Simulation summary

Task: estimate the DFT-r2SCAN result for KNa2VO4 (I-42m, tetragonal).
Answer: volume 14.9 Å³ per atom

Q: What does r²SCAN+SOC give for TaPt3 (Fm-3m)?
A: The volume is 15.9 Å³ per atom.
As measured, TaPt3 (Pmmn) has a volume of 15.39 Å³/atom (diffraction).

Q: What does SevenNet-l3i5 (machine-learned potential) give for MnAu3 (Pm-3m, cubic) (remark: not the ground state)?
A: The volume is 16.8 Å³ per atom.

Q: What does rVV10 give for triclinic rubrene (C42H28) (P-1, triclinic) (remark: doubtful: the cell isn't fully relaxed)?
A: The volume is 9.3 Å³ per atom.
Experimentally, it has a volume of 9.76 Å³/atom (173 K, diffraction).

Q: What does DFT-PBEsol give for Ga2Al5As4Sb3 (R3m, rhombohedral)?
A: The volume is 25.5 Å³ per atom.

Task: estimate the PET-OMat-S (machine-learned potential) result for Pb2Hg6Se4Te3S (Fmm2, orthorhombic).
Answer: volume 34.9 Å³ per atom

Task: estimate the DFT-PBEsol result for Cu2ZnSnS4 (Ama2, orthorhombic) (+2.4% [100] uniaxial strain).
Answer: volume 19.7 Å³ per atom
Experiment gives unstrained Cu2ZnSnS4 (I-4) a volume of 20.02 Å³/atom (293 K, diffraction).

Q: What does r²SCAN+D3(BJ) give for B4N2PAs (Pmm2, orthorhombic)?
A: The volume is 12.9 Å³ per atom.

Q: What does DFT-HSE06 give for Cs2PuCl6 (P-3m1, trigonal)?
A: The volume is 34.4 Å³ per atom.
Measurements on it find a volume of 32.26 Å³/atom (diffraction).

Task: estimate the DFT-r2SCAN result for HfNbIr6 (Fm-3m).
Answer: volume 15.1 Å³ per atom

Task: estimate the PET-OMat-S (machine-learned potential) result for BaPb3 (R-3m, rhombohedral).
Answer: volume 34.8 Å³ per atom

Task: estimate the PET-OMAD-S (machine-learned potential) result for Pb4SnSe3Te2 (I4mm, tetragonal).
Answer: volume 30.1 Å³ per atom

Q: What does DFT-PBEsol give for NdMnOTe2 (C2/m, monoclinic)?
A: The volume is 20.9 Å³ per atom.

Task: estimate the DFT-PBEsol result for NiAs-type AlAs.
Answer: volume 18.1 Å³ per atom
Measurements on AlAs (F-43m) find a volume of 22.67 Å³/atom (diffraction).

Task: estimate the PET-OMat-S (machine-learned potential) result for Zn4S3Te (Pm, monoclinic).
Answer: volume 22.4 Å³ per atom

Task: estimate the DFT-PBEsol result for ScInCS (P2/m, monoclinic) (+1.5% [001] uniaxial strain).
Answer: volume 15.8 Å³ per atom

Task: estimate the SCAN result for LaSeH (P-6m2).
Answer: volume 19.9 Å³ per atom

Task: estimate the GFN1-xTB (tight binding) result for epsilon-TiO.
Answer: volume 10.1 Å³ per atom
As measured, TiO (Fm-3m) has a volume of 9.11 Å³/atom (diffraction).

Q: What does PET-OMat-S (machine-learned potential) give for Ti2Mo8AlNi (P-1, triclinic) (under an applied pressure of 9 GPa)?
A: The volume is 14.7 Å³ per atom.

Task: estimate the PET-OMat-S (machine-learned potential) result for TiPt5P (P4/mmm) (+1% biaxial strain in the (001) plane).
Answer: volume 15.6 Å³ per atom

Q: What does rSCAN give for PtAl3 (P63/mmc, hexagonal)?
A: The volume is 15.7 Å³ per atom.

Q: What does DFT (LDA) give for FeCo2Ga (Fm-3m) (at 3 GPa)?
A: The volume is 10.7 Å³ per atom.
As measured, FeCo2Ga (Fm-3m) at ambient pressure has a volume of 11.80 Å³/atom (diffraction).

Task: estimate the r²SCAN+rVV10 result for GaAlPBi (Pmn21).
Answer: volume 25.3 Å³ per atom

Task: estimate the DFT-r2SCAN result for Ca3Cd4In2 (C2/m, monoclinic).
Answer: volume 26.1 Å³ per atom

Task: estimate the rev-vdW-DF2 result for WSCl4 (P-1, triclinic).
Answer: volume 25.2 Å³ per atom
In experiments on it, the volume is 26.27 Å³/atom (diffraction).

Q: What does DFT-PBEsol give for InGa4N2As3 (R3m, rhombohedral) (-1.2% [11-20] uniaxial strain)?
A: The volume is 18.7 Å³ per atom.

Task: estimate the MACE-MPA-0+D3(BJ) (machine-learned potential) result for Hf3TiO8 (R-3m, rhombohedral) (under an applied pressure of 12 GPa).
Answer: volume 9.9 Å³ per atom

Q: What does SCAN give for CdPb3Se2Te2 (R3m)?
A: The volume is 29.9 Å³ per atom.

Q: What does PET-OMat-S+D3(BJ) (machine-learned potential) give for La4Ti3O12 (R-3) (at 6 GPa)?
A: The volume is 11.9 Å³ per atom.
Experimentally, La4Ti3O12 (R-3) at ambient pressure has a volume of 12.33 Å³/atom (diffraction).

Q: What does PET-OMat-S (machine-learned potential) give for CaSn2Te3 (P-3m1, trigonal)?
A: The volume is 33.2 Å³ per atom.

Task: estimate the DFT-r2SCAN result for CoNi7Si2Ge2 (Pm, monoclinic).
Answer: volume 11.1 Å³ per atom

Task: estimate the DFT-PBEsol result for Nb15Co (Cmmm) (+1.6% uniaxial strain along [010]).
Answer: volume 17.1 Å³ per atom